Simulation summary

Q: What does DFT-PBEsol give for CsPbBr$_2$I (Amm2, No. 38) (-1.5% uniaxial deformation along [100])?
A: The volume is 43.2 Å³/atom.

Q: What does MACE-MPA-0 (machine-learned potential) give for C$_3$Ge$_2$Si (P3m1, No. 156)?
A: The volume is 11.8 Å³/atom.

Task: estimate the PBE+D3(BJ) result for Hf$_3$ZrS$_4$Se$_4$ (P3m1, No. 156) ((0001)-plane biaxial strain: +0.8%).
Answer: volume 23.2 Å³/atom

Task: estimate the DFT-PBEsol result for Sb$_4$N$_3$F$_3$ (C2/m, No. 12).
Answer: volume 15.3 Å³/atom

Task: estimate the DFT (LDA) result for TlAlPAs (R3m).
Answer: volume 24.2 Å³/atom

Task: estimate the DFT-PBE result for BiTaS$_2$ (R$\bar{3}$m, No. 166).
Answer: volume 20.5 Å³/atom

Task: estimate the SevenNet-l3i5 (machine-learned potential) result for CrCoB$_2$ (Pmn2$_1$, No. 31).
Answer: volume 8.2 Å³/atom

Task: estimate the DFT (r2SCAN) result for TaMoCSi (R3m, No. 160) ((0001)-plane biaxial strain: +0.8%).
Answer: volume 13.6 Å³/atom

Q: What does DFT-PBE give for rhombohedral elemental antimony (R$\bar{3}$m, No. 166)?
A: The volume is 31.8 Å³/atom.
When Sb (R-3m) is measured, the volume is 29.96 Å³/atom (4 K, diffraction).

Q: What does DFT (r2SCAN) give for BaLaAlO4 (I4mm)?
A: The volume is 13.6 Å³/atom.

Q: What does DFT-PBE give for PbSiGe$_2$ (P$\bar{4}$m2, No. 115)?
A: The volume is 27.2 Å³/atom.

Task: estimate the PET-MAD-S 1.6 (machine-learned potential) result for Pb$_2$CdSe$_3$ (P$\bar{3}$m1, No. 164).
Answer: volume 27.2 Å³/atom

Task: estimate the PBE+U result for EuMn$_2$CoGa$_2$ (P6/mmm, No. 191).
Answer: volume 17.1 Å³/atom

Q: What does PET-MAD-S 1.6 (machine-learned potential) give for hexagonal LaCl3 (P63/m)?
A: The volume is 26.9 Å³/atom.

Q: What does DFT-PBE give for NiCoF2Cl2 (Cmmm)?
A: The volume is 15.2 Å³/atom.

Task: estimate the PBE+D3(BJ) result for MoReS$_3$Se (P3m1, No. 156) ((0001)-plane biaxial strain: -1.5%).
Answer: volume 17.2 Å³/atom

Q: What does DFT (r2SCAN) give for Ni3Pd (Fm-3m)?
A: The volume is 11.9 Å³/atom.

Q: What does GFN1-xTB (tight binding) give for ordered Zr$_{0.5}$Ti$_{0.5}$S$_2$ (P$\bar{4}$m2, No. 115) (external pressure of 4 GPa)?
A: The volume is 17.8 Å³/atom.

Q: What does SevenNet-0 (machine-learned potential) give for La$_2$TiBiO$_6$ (P4/mmm, No. 123)?
A: The volume is 15.1 Å³/atom.

Q: What does DFT-PBEsol give for HfZrTi$_2$O$_8$ (Amm2, No. 38)?
A: The volume is 10.3 Å³/atom.

Q: What does SevenNet-l3i5 (machine-learned potential) give for zinc-blende carborundum (-1.5% uniaxial deformation along [110])?
A: The volume is 10.4 Å³/atom.
Measurements on unstrained SiC (F-43m) find a volume of 10.35 Å³/atom (diffraction).

Q: What does GFN1-xTB (tight binding) give for zinc-blende germanium carbide?
A: The volume is 12.4 Å³/atom.

Q: What does DFT-PBE give for In$_3$Ga$_2$BN$_6$ (P3m1, No. 156) (external pressure of 2.5 GPa)?
A: The volume is 12.8 Å³/atom.

Task: estimate the EAM (force field) result for CoPtCu (P3m1, No. 156) ((0001)-plane biaxial strain: +4.5%).
Answer: volume 13.0 Å³/atom